LDA run on MoVN2 (P4/mmm, no. 123), P = 6 GPa (remark: doubtful) finished: mean Fermi velocity = 4.064 10⁵ m/s, largest spin moment on one atom = 0.000 μB
PBE+rVV10L run on MnTe (P63/mmc, no. 194) finished: mean Fermi velocity = 3.282 10⁵ m/s, largest spin moment on one atom = 3.701 μB [experiment: ordered moment 4.62 μB (for Mn, at 2 K, by neutron diffraction, on a single crystal)]